Simulation summary

crystal	symmetry	system	functional	remark	maximum local spin moment [μ_B]	experiment
PbRuSr2O6	C2/m, monoclinic	-	DFT (r2SCAN)	-	1.515	-
EuAl2Si2	P-3m1	-	DFT-PBE	-	6.498	-
Ruddlesden-Popper MnSr2O4(001) slab	-	12.5 Å film	DFT (r2SCAN)	not the ground state	2.765	-
TiKPBr(11-20) slab	R3m, rhombohedral	5.7 Å film	DFT (LDA)	doubtful: the cells may differ in a second way, such as a distortion that only some of them made, so their differences needn't come from the stated change	0.478	-
MnBiSbTe4	R3m	sheet, 1 layer	SCAN	-	4.307	-
K3B2Ta2NbO12	Amm2	neutral O vacancy (site 4 of 7), 40-atom cell	DFT-PBEsol	doubtful	0.496	-
B2 CoFe	Pm-3m	-	DFT-PBEsol	-	2.764	ordered moment 2.9 μB (for Fe)
RuCo(110) slab	P4/mmm, tetragonal	3.6 Å film	DFT-PBEsol	doubtful	1.048	-
spinel In2MnO4	-	-	DFT-PBEsol	not the ground state	4.299	-
MnCdS2(11-20) slab	R3m, rhombohedral	8.2 Å film	DFT-PBEsol	not the ground state	4.187	-
CrTaO4	I41md	-	DFT (r2SCAN)	-	2.837	-
ordered CdS0.6Se0.4	Cm, monoclinic	neutral Cd_{Se} defect (site 1 of 2), 30-atom cell	PBEsol+D3(BJ)	-	0.000	-
InNbO4	P2/c	neutral In vacancy, 24-atom cell	DFT (r2SCAN)	doubtful	1.046	-
FeSr2O3Cl	P4/nmm, tetragonal	-	DFT-PBEsol	not the ground state	3.202	ordered moment 3.929 μB (for Fe, 4 K, neutron powder diffraction)
Cr2MnO4	I41md, tetragonal	-	BLYP	-	4.316	-
Bi2MnTe4	R-3m, rhombohedral	-	DFT-PBEsol	-	4.285	ordered moment 4.04 μB (for Mn, 10 K, neutron powder diffraction)
Al2NiO4	Fddd, orthorhombic	-	DFT-PBEsol	-	1.487	-
Ba3EuO4	Pm-3m	-	hybrid DFT (HSE06)	-	6.854	-
α-TiCl3	-	2D form, 2 layers	r²SCAN+rVV10	-	0.895	-
MnSe	R-3m, rhombohedral	-	DFT (LDA)	-	4.179	-
Cr2CdS4	I41/amd, tetragonal	-	DFT-PBE	-	2.923	Cr2CdS4 (normal cubic spinel, Fd-3m): ordered moment 3 μB (single crystal, for Cr, 2 K, SQUID magnetometry)
CrSBr	Pmmn, orthorhombic	2D form, 1 layer	LDA+U	-	2.983	-
FeSiO3	C2/c	-	r²SCAN+rVV10	-	3.437	-
V2Cl2FBr3	-	2D form	r²SCAN+rVV10	-	1.555	-
O3-type NaCrS2	R-3m	-	DFT-PBEsol	-	2.726	ordered moment 3 μB (O3-type layered, rhombohedral, for Cr, quoted experimental value)
Ni2Mn2Co2CuFe	P4mm, tetragonal	-	DFT-PBEsol	-	3.060	-
orthorhombic CrVO4	Cmcm	-	DFT (r2SCAN)	-	2.821	ordered moment 2.1 μB (CrVO4 type, for Cr, neutron diffraction)
Mn3Sn	P63/mmc	-	DFT (LDA)	-	1.394	ordered moment 3 μB (for Mn, by neutron diffraction)
AlInPSb	R3m, rhombohedral	neutral V_{P} defect, 28-atom cell	B3LYP	-	0.073	-
Ga2CoO4	I41/amd, tetragonal	-	DFT-PBEsol	-	2.448	-
Na6Mn2C2AsPO14	Pm	-	hybrid DFT (HSE06)	-	4.596	-
Mn5O8	C2/m	-	optB88-vdW	-	4.125	ordered moment 2.4 μB (for Mn, 9 K, neutron powder diffraction)